Within PET-OMat-S (machine-learned potential), CuRuMoNi in F-43m is found to have a volume of 13.2 Å^3/atom.
Within DFT (PBEsol), Al2PSb in R3m (external pressure of 2 GPa) is found to have a theoretical bandgap energy of 0.32 eV.
Within PET-MAD-S 1.6 (machine-learned potential), RbNaTiF6 (rubidium sodium titanium fluoride) in F-43m is found to have a lowest zone-center optical phonon frequency (negative if imaginary) of 70.07 1/cm.
Within DFT (PBEsol), GaInPSb in R3m ([0001] axis strained uniaxially by +0.8%) is found to have a lowest zone-center optical phonon frequency (negative if imaginary) of 47.98 1/cm.
Within r2SCAN meta-GGA, spinel Y2CdS4 in Fd-3m (+1.5% biaxial strain in the (001) plane) is found to have a directional harmonic mean hole mass ⟨1/mh*⟩⁻¹ of 0.615 mₑ, an E_strain of 2.662 meV atom⁻¹ and an average in-plane normal stress (+ tensile, − compressive) of 1.116 GPa.
Within GFN1-xTB (tight binding), In4P2AsSb in Pmm2 is found to have a volume of 28.7 Å^3/atom.
SrPbZrTiO6 in F-43m (+1.2% biaxial strain in the (001) plane) was studied in PET-OMat-S+D3(BJ) (machine-learned potential), where its E_strain equals 4.003 meV atom⁻¹ and its average in-plane normal stress (+ tensile, − compressive) equals 3.941 GPa.
AgYSi2O6 in P4/mmm (external pressure of 4 GPa) was studied in DFT (PBEsol), where its volume equals 9.1 Å^3/atom.
Ta2NbVO10 (tantalum niobium vanadium oxide) in Pm ([001] axis strained uniaxially by -0.75%) was studied in DFT (PBE), where its E_strain equals 0.514 meV atom⁻¹ and its uniaxial normal stress (compression negative) equals -1.497 GPa.
NbW3Se8 (niobium tungsten selenide) in Pmm2 was studied in optB88-vdW, where its electronic density of states near the Fermi level (within about 0.4 eV) equals 0.258 states/eV per atom.
BiTiO3 (bismuth titanium oxide) in R3m was studied in revPBE, where its electronic density of states near the Fermi level (within about 0.2 eV) equals 0.675 states/eV per atom.
AgGaOS in P3m1 (at 2.5 GPa) was studied in DFT (PBE), where its electronic density of states near the Fermi level (within about 0.2 eV) equals 0.362 states/eV per atom.
the Ag-In-Sn compound Ag2In2Sn in Cm was studied in DFT (PBEsol), where its shortest center-to-vertex distance in the In coordination polyhedron equals 2.920 Å and its distance from In to its farthest first-shell neighbor equals 3.511 Å.
A 2D form of NbTe2 (niobium telluride) was studied in DFT (PBE), where its workfunction equals 5.03 eV.
PtGeSeTe in P4/mmm was studied in DFT-LDA (remark: doubtful: it includes the strain energy of another functional's geometry), where its formation energy per atom equals -0.11 eV/atom.
CdZn3Te4 in P3m1 (+1% uniaxial strain along [0001]) was studied in PBE0, where its theoretical minimum vertical band gap equals 2.276 eV.
Al4PAs2Sb in R3m ([0001] axis strained uniaxially by +1%) was studied in r2SCAN meta-GGA, where its E_strain equals 0.996 meV atom⁻¹ and its uniaxial normal stress (compression negative) equals 1.340 GPa.
Within DFT (PBEsol), TaWMo2C4 (tantalum tungsten molybdenum carbide) in P-6m2 ([1-100] axis strained uniaxially by +1.5%) is found to have a volume of 12.1 Å^3/atom.
Sc2Ge2Te5 in P-3m1 was studied in rev-vdW-DF2, where its theoretical bandgap energy equals 0.64 eV.
Within DFT (PBE), Y2ScInN4 in R3m is found to have a formation energy per atom of -1.23 eV/atom.
Ti4AlN3 (titanium aluminum nitride) in P63/mmc was studied in GFN1-xTB (tight binding), where its volume equals 10.2 Å^3/atom. Experiment gives Ti4AlN3 (P63/mmc) a volume of 11.33 Å³/atom (diffraction).
Within DFT (PBEsol), Bi2FeAlO6 (bismuth iron aluminum oxide) in R3 (+2% (0001) biaxial strain) (remark: not the ground state) is found to have a largest on-site spin moment of 3.915 μ_B and an average in-plane normal stress (+ tensile, − compressive) of 6.571 GPa.
Hf2GeSiO8 in I-4 (-2% biaxial strain in the (100) plane) was studied in DFT (PBE), where its effective mass of electrons equals 1.23 mₑ.
the Mn-Fe-Co-Pd compound MnFeCo3Pd3 in P4mm (+0.8% (001) biaxial strain) was studied in MACE-MPA-0 (machine-learned potential), where its E_strain equals 0.733 meV atom⁻¹ and its average in-plane normal stress (+ tensile, − compressive) equals 1.085 GPa.
Within DFT (PBEsol), Bi-IV (-1.5% (100) biaxial strain) is found to have a volume of 30.4 Å^3/atom. Experimentally, unstrained Bi (R-3m) has a volume of 34.99 Å³/atom (4 K, diffraction).
Within DFT (PBEsol), theta-Al2O3 (-3% (001) biaxial strain) is found to have an effective mass of electrons of 0.40 mₑ.
Y2TaNbO8 (yttrium tantalum niobium oxide) in P-4m2 (-1% (100) biaxial strain) was studied in DFT (PBEsol), where its E_strain equals 3.302 meV atom⁻¹ and its average in-plane normal stress (+ tensile, − compressive) equals -3.361 GPa.
Within GLLB-SC, a sheet of MoSeTe is found to have a theoretical bandgap energy of 1.80 eV.
CrWN2 (chromium tungsten nitride) in P-6m2 was studied in DFT (PBEsol) (remark: doubtful), where its magnetization M equals 0.13 μB per atom.
Within DFT (PBEsol), VMoN2 (vanadium molybdenum nitride) in P-3m1 (-2.4% (0001) biaxial strain) is found to have a volume of 8.8 Å^3/atom.
Ga8P3NAs4 in R3m (+0.75% (0001) biaxial strain) was studied in HSE06 hybrid DFT (remark: doubtful: it includes the strain energy of another functional's geometry), where its E_strain equals -0.412 meV atom⁻¹.
Within TPSS, ZrGeO4 in Cmmm is found to have an effective mass of electrons of 0.35 mₑ.